Task: estimate the PBE+D3(BJ) result for zinc-blende CdSe [F-43m] (biaxially strained by +0.75% in the (111) plane).
Answer: energy relative to the unstrained structure 0.779 meV per atom and average in-plane stress (σxx + σyy)/2 (tensile > 0) 0.597 GPa

Q: What does vdW-DF-cx give for Cu2PF [P-4m2] (remark: doubtful: it relaxed to a cell whose proportions differ from the given one's by over 8%)?
A: The formation energy per atom is -0.42 eV atom⁻¹.

Task: estimate the r²SCAN result for sphalerite (ZnS).
Answer: V/N 19.5 Å³/atom
Experimentally, ZnS (F-43m) has a volume of 19.09 Å³/atom (diffraction).

Q: What does SevenNet-l3i5 (machine-learned potential) give for Cu3S2Se [P-6m2] (biaxially strained by -3% in the (0001) plane)?
A: The energy relative to the unstrained structure is 19.96 meV per atom and the average in-plane stress (σxx + σyy)/2 (tensile > 0) is -6.236 GPa.

Q: What does PBE0@PBE give for orthorhombic MgSiN2?
A: The calculated band-gap energy is 6.04 eV.
When it is measured, the band gap is 5.6 eV (X-ray emission and absorption).

Task: estimate the PET-OMat-S (machine-learned potential) result for the zinc mercury telluride Zn2HgTe3 [Imm2].
Answer: Hill-averaged shear modulus GH 18.65 GPa, Young's modulus (Voigt–Reuss–Hill average) 48.20 GPa, Voigt-Reuss-Hill Poisson ratio ν_VRH 0.292, longitudinal sound speed in the polycrystalline material 3.196 km/s, aggregate shear-wave velocity VS 1.731 km/s and Debye temperature derived from elastic moduli 181.6 K

Task: estimate the GGA-PBE result for LaNdBi2 intermetallic [R-3m] (biaxially strained by +3% in the (0001) plane).
Answer: lattice strain perpendicular to the (0001) planes -3.722 %

Q: What does PBEsol0 give for WMoSe2Te2 [P-6m2] (+1.2% biaxial strain in the (0001) plane)?
A: The calculated band-gap energy is 1.74 eV.

Task: estimate the MACE-MPA-0 (machine-learned potential) result for the strontium tin titanium oxide Sr2SnTiO6 [P4/mmm].
Answer: V/N 13.0 Å³/atom

Task: estimate the GGA-PBE result for cubic perovskite CdCsF3 (shear strain of +1.2% between the [001] and [110] directions).
Answer: nearest-neighbor distance averaged over all atoms 2.465 Å, shortest F nearest-neighbour distance 2.279 Å and longest F–X distance (X = first-shell neighbor) 2.279 Å

Q: What does PBE+D3(BJ) give for ReWS2Se2 [P-6m2] (at 6 GPa)?
A: The net spin moment is 0.07 μ_B/atom.

Q: What does r²SCAN give for hollandite-type MnO2 (ferromagnetic order)?
A: The a-axis length is 9.725 Å, the c is 2.856 Å, the ρ is 4.276 g/cc and the nearest-neighbor distance averaged over all atoms is 1.888 Å.
Experimentally, MnO2 (cryptomelane, α, I4/m) has a density of 4230 kg/m³. Experimentally, MnO2 (α (hollandite type), I4/m) has a = 9.878, c = 2.865 Å.